DFT results

CoZn2In (space group Pmmn); r2SCAN+rVV10; cell volume per atom 15.2 Å³ per atom
W4B (space group I-4m2); r2SCAN; magnetic moment per atom 0.00 μ_B/atom
Nb₃Mn₃C (space group I4₁md); r2SCAN; cell volume per atom 14.3 Å³ per atom
La5Ni2As (space group P212121); r2SCAN; enthalpy of formation -0.57 eV per atom
VBSeS₃ (space group P1̄); r2SCAN+rVV10; highest magnetic moment on any atom 1.24 μB; μ_0M_s 0.00 T; energy advantage of parallel spin alignment over the best alternative arrangement -7 meV per magnetic atom
Sm₄EuNi₃C (space group Pmmn); r2SCAN; mass density 7.34 g/cm³; E_hull (compound itself excluded from the hull) 58 meV atom⁻¹; total DOS at the Fermi energy 0.73 per eV per atom
Th₂MnCoC₂H₂ (space group P4₂/mnm); r2SCAN; magnetic moment per atom 0.00 μ_B/atom
Y2Zr2O7 (space group Amm2); r2SCAN; enthalpy of formation -3.72 eV per atom; vs experiment: Y2Zr2O7 (Fm-3m): formation enthalpy = -985.18 kcal/mol (298 K)
TiPd2Cu (space group P4/mmm); LDA; magnetic moment per atom 0.00 μ_B/atom
SrCoO2F (space group Imma); r2SCAN+U; magnetic moment per atom 0.00 μ_B/atom
Ta2WO5I6 (space group C2), no spin; r2SCAN+D4; mass density 6.12 g/cm³
NiAs-type RhBi; r2SCAN+rVV10; mass density 12.49 g/cm³; E_hull (compound itself excluded from the hull) -27 meV atom⁻¹; cohesive energy per atom 4.39 eV per atom; total DOS at the Fermi energy 0.57 per eV per atom; vs experiment: density = 12.5 g/cm³ (X-ray)
CuCrF8 (space group Cmcm); r2SCAN+U+rVV10; K_0 19 GPa
ZnAlGeN3 (space group Pna21); r2SCAN; cell volume per atom 11.0 Å³ per atom
Cs₃MnBr₅ (space group I4/mcm); r2SCAN+U+rVV10 (remark: the magnetic order is undecided); highest magnetic moment on any atom 4.40 μB; μ_0M_s 0.17 T; energy advantage of parallel spin alignment over the best alternative arrangement 0.0 meV per magnetic atom
CaAgF₄ (space group I4/mcm), bands: r2scan; r2SCAN; bandwidth W of the frontier d states 0.46 eV; largest transfer integral within the frontier d-band manifold 0.046 eV; frontier d-level spread 0.00 eV
V₃O₇ (space group C2/c), (001) facet; r2SCAN; surface energy 0.60 J m-2
Zr₂Sn₄Ta₂O₁₃ (space group P1); HSE06; theoretical bandgap 2.26 eV
Fe₃CoB₃ (space group I4₁/amd); r2SCAN; cell volume per atom 8.6 Å³ per atom
Ba₃Y₂P₄ (space group R32); r2SCAN; enthalpy of formation -1.43 eV per atom
Ta₇P (space group Cmcm), nonmagnetic calculation; r2SCAN+rVV10; cell volume per atom 17.2 Å³ per atom
Cr5B (space group Pmmn); r2SCAN; magnetic moment per atom 0.00 μ_B/atom
AgGaAl₂ (space group R3̄m); r2SCAN; K_0 88 GPa
FeO(OH) (space group R3m); r2SCAN+U; enthalpy of formation -1.44 eV per atom; vs experiment: FeO(OH) (Pnma): formation enthalpy = -560.8 kJ/mol (powder, 298.15 K, acid-solution calorimetry)